Crystal	Space group	Case	Theory	Remark	Result	lab value
Ta<sub>4</sub>PtNi (101)	P4/mcc, tetragonal	5.9 Å thick	WC	-	work function 3.94 eV	-
Sn<sub>8</sub>Ge<sub>2</sub>S<sub>9</sub>Se	P1, triclinic	neutral S<sub>Sn</sub> (site 5 of 8), 40-atom supercell, referenced to the pure elements	rMS-RPBEl	doubtful: it includes the strain energy of another functional's geometry	formation energy 1.83 eV	-
Mg<sub>3</sub>Y<sub>3</sub>PtCuZn	P3, trigonal	-	r²SCAN+SOC	-	density of states within about 0.4 eV of the Fermi level 0.722 states/eV per atom	-
TaPt<sub>2</sub> (110)	I4/mmm, tetragonal	7.2 Å thick	PBEsol	-	work function 4.93 eV	-
Cr<sub>3</sub>N<sub>2</sub> (0001)	R-3c, rhombohedral	9.4 Å thick	r2SCAN	-	density of states within about 0.2 eV of the Fermi level 0.821 states/eV per atom	-
Bi5As3Se12	Pm	-	HSE06	-	theoretical band gap 1.24 eV	-
ε-InSe	P-6m2	Cd substituting for Se (site 1 of 2), 1 in 16	vdW-DF-C09	-	theoretical widest gap near the Fermi level 0.438 eV; theoretical gap between filled and empty levels 0.000 eV	undoped InSe (P-6m2): band gap 1.31 eV (4 K, near-band-edge photoluminescence peak)
YMoN3	P21/m	(010) surface, 7.3 Å film	revTPSS	doubtful: it includes the strain energy of another functional's geometry	surface energy 1.12 J/m2	-